Calculated properties

Within DFT (PBE), MgZnO2 (R-3m) (remark: without LO-TO splitting) is found to have a highest zone-center phonon frequency of 529 cm⁻¹.
Within SevenNet-0 (machine-learned potential), CoRhAl (Pmmm) is found to have a bulk modulus of 136 GPa.
Within DFT (PBE), HfSn2GeO8 (Cm) is found to have a volume of 13.4 Å³ per atom.
Measurements on ScFeGe (P-62m) find an ordered moment of 0.53 μB (for Fe, at 4 K, by neutron diffraction, on a single crystal). ScFeGe (P-62m) (+0.8% uniaxial strain along [0001]) was studied in DFT (PBE), where its density of states within about 0.2 eV of the Fermi level equals 1.002 states/eV per atom, its spin polarisation near the Fermi level equals -50.55 %, its largest spin moment on one atom equals 1.966 μB, its energy relative to the unstrained cell equals 0.304 meV/atom and its uniaxial stress, positive in tension equals 0.872 GPa.
Within PBE+D3, Sn3C2Ge (Imm2) is found to have a volume of 20.2 Å³ per atom.
TiWRh2 (P4/mmm) (+1.6% biaxial strain in the (001) plane) was studied in TPSS, where its density of states within about 0.2 eV of the Fermi level equals 0.890 states/eV per atom and its mean Fermi velocity equals 3.651 10⁵ m/s.
As measured, Ni2Si (Pnma) has a formation enthalpy of -33.6 kcal/mol (298 K). theta-Ni2Si (P63/mmc) was studied in DFT (PBE), where its formation energy equals -0.50 eV per atom.
Within DFT (PBE), Ti3Nb2N5 (R-3m) is found to have a density of states within about 0.2 eV of the Fermi level of 0.435 states/eV per atom.
HfWN2 (P3m1) was studied in DFT (PBE), where its formation energy equals -0.69 eV per atom.
InAl3O6 (R-3) (on the lattice of GaAl3O6) was studied in DFT (LDA), where its calculated smallest direct gap equals 4.922 eV.
MnCo4Ni3 (P-4m2) was studied in MEAM (force field), where its volume equals 11.1 Å³ per atom.
Within CHGNet 0.3.0 (machine-learned potential), VRuO4 (Cmmm) (remark: doubtful: it relaxed to a cell whose proportions differ from the given one's by over 8%) is found to have a volume of 10.7 Å³ per atom.